DFT results

crystal  symmetry  case  functional  remark  formation energy [eV/atom]  observed
BaTe3  P-421m  -  DFT-PBEsol  -  -0.90  -
Al3GaAs4  P-43m  -  DFT-PBE  -  -0.45  -
Ge4Te3S  Pm-3m  -  MS2  -  -0.04  -
ordered W0.5Mo0.5O3  Pm  2D sheet, thickness 1 layer  DFT-PBE  doubtful: it includes the strain energy of another functional's geometry  -2.03  -
ordered Mg0.4Zn0.6O  Cm  -  DFT-PBEsol  -  -1.97  -
Si5C  I-4m2  -  PET-OMAD-S (machine-learned potential)  -  0.20  -
Pt4SiGe  I41/amd  -  DFT-PBE  doubtful: it includes the strain energy of another functional's geometry  -0.54  -
HfZr2N3  P-3m1  -  PET-OMAD-S (machine-learned potential)  -  -1.97  -
Sc2PBr2Cl  Pmmm  -  PET-MAD-S 1.6 (machine-learned potential)  -  -1.68  -
ordered Sn0.125Si0.375Ge0.5  P-43m  -  DFT-PBE  -  0.07  -
Mg2OsH6  Fm-3m  -  DFT-PBE  doubtful: it includes the strain energy of another functional's geometry  -0.30  -
BiSbSeTe2  Pm  2D sheet, thickness 1 layer  DFT (LDA)  -  -0.14  -
GePb3C3Sn  P3m1  -  AM05  doubtful: it includes the strain energy of another functional's geometry  1.22  -
ordered Al0.25Ga0.75P0.25As0.5Sb0.25  Cm  -  PET-OMat-S (machine-learned potential)  -  -0.30  -
Bi2SeTe2  R3m  -  SevenNet-0 (machine-learned potential)  doubtful: it includes the strain energy of another functional's geometry  -0.30  Bi2SeTe2 (R-3m): formation enthalpy -102 kJ/mol (at 298 K, by electromotive force measurements)
ZrTiNO  R3m  -  DFT-PBEsol  -  -2.28  -